When vacancy-ordered double perovskite Rb₂SnCl₆ (space group Fm3̄m, #225) is calculated with DFT-r2SCAN (remark: doubtful), the hole mass (harmonic mean over directions) is 1.570 m_e.
We ran DFT-r2SCAN on FeSeO (space group P21/c) (at 5 GPa) and found that its volume is 11.6 Å³ per atom.
We ran DFT-r2SCAN on Fe₈Co₄SiGe₃ (space group P4̄3m, #215) and found that its net moment is 1.46 μB per atom.
We ran DFT (LDA) on MgPd₂ (space group Pnma, #62) and found that its density of states within about 0.4 eV of the Fermi level is 0.385 states/eV per atom.
We ran DFT-PBEsol on Hf₃Fe₂Ni (space group I4/mmm, #139) (I4/mmm order with 67% unlike pairs) and found that its volume is 15.1 Å³ per atom.
When Bi₂Si₃O₉ (space group P6₃/m, #176) (at 4 GPa) is calculated with DFT-HSE06, the theoretical smallest direct gap is 4.963 eV.
We ran DFT-PBEsol on Zr5AlC2 (space group P-6m2) and found that its energy of formation is -0.61 eV per atom.
We ran AM05 on CuZrF₆ (space group P3̄, #147) and found that its density of states within about 0.4 eV of the Fermi level is 0.290 states/eV per atom, its spin polarisation near the Fermi level is -90.15 % and its largest spin moment on one atom is 0.720 μB.
We ran DFT-PBEsol on MnRu4Pb3 (space group I4/mmm) and found that its longitudinal speed of sound in a polycrystal is 4.328 km/s, its transverse speed of sound in a polycrystal is 2.071 km/s and its elastic Debye temperature is 271.9 K.
We ran DFT-r2SCAN on MoWO6 (space group P4mm) (-1.6% uniaxial strain along [110]) and found that its volume is 14.0 Å³ per atom.
When ordered Ta₀.₅Nb₀.₅Co₂ (space group P6̄m2, #187) is calculated with DFT-HSE06, the theoretical band gap is 0.00 eV.
We ran DFT-PBEsol on Rb₂TeO₂F₄ (space group I4/m, #87) and found that its median energy of the optical transitions is 10.99 eV.
We ran PET-OMAD-S (machine-learned potential) on In₃N₂Sb (space group P31m, #157) and found that its elastic constant C44 is 23.59 GPa, its Poisson's ratio (Hill average) is 0.331, its longitudinal speed of sound in a polycrystal is 4.281 km/s, its transverse speed of sound in a polycrystal is 2.152 km/s and its elastic Debye temperature is 262.0 K.
We ran DFT-PBEsol on CsZn₂I₅ (space group C2, #5) and found that its shear modulus (Hill average) is 4.22 GPa, its Young's modulus (Hill average) is 10.78 GPa, its Poisson's ratio (Hill average) is 0.277, its longitudinal speed of sound in a polycrystal is 1.714 km/s and its transverse speed of sound in a polycrystal is 0.953 km/s.
We ran DFT-r2SCAN on Cu3Au-type Pt₃Sn (+5.4% shear strain between [110] and [001]) and found that its density of states within about 0.2 eV of the Fermi level is 0.295 states/eV per atom, its mean Fermi velocity is 3.121 10⁵ m/s, its energy relative to the unstrained cell is 10.95 meV/atom and its shear stress is 4.098 GPa.
We ran SevenNet-l3i5 (machine-learned potential) on Co2In3Ni2 (space group R3m) and found that its energy of formation is 0.34 eV per atom.
We ran DFT-r2SCAN on Nb2MoWSe10 (space group P-4m2) and found that its volume is 29.6 Å³ per atom.
We ran HSE12s on MgCdZnHgTe₄ (space group Pmm2, #25) (+2% uniaxial strain along [010]) and found that its theoretical smallest direct gap is 1.504 eV.
When IrSi2 (space group Fm-3m) is calculated with BLYP, the volume is 16.5 Å³ per atom.
We ran GW (G₀W₀@r2SCAN) on coesite (SiO₂) (+1.6% biaxial strain in the (010) plane, other dimensions held) and found that its theoretical smallest direct gap is 8.892 eV. When unstrained SiO2 (P42/mnm) is measured, the optical gap is 8.75 eV (single crystal, 290 K, optical absorption threshold).
We ran DFT-r2SCAN on Mo2Ir3Co3 (space group Pm) (+1% uniaxial strain along [100]) and found that its net moment is 0.43 μB per atom.
We ran r2SCAN+D3(BJ) on La2Te2S (space group R-3m) and found that its theoretical band gap is 1.33 eV.
We ran DFT-PBEsol on In₂Al₄As₃Sb₃ (space group P3m1, #156) and found that its lowest optical phonon at the zone centre (negative if imaginary) is 27.90 cm⁻¹.
We ran optB86b-vdW on rutile VO2 (space group P42/mnm) (remark: doubtful: it includes the strain energy of another functional's geometry) and found that its energy relative to the fluorite structure is -298.4 meV/atom.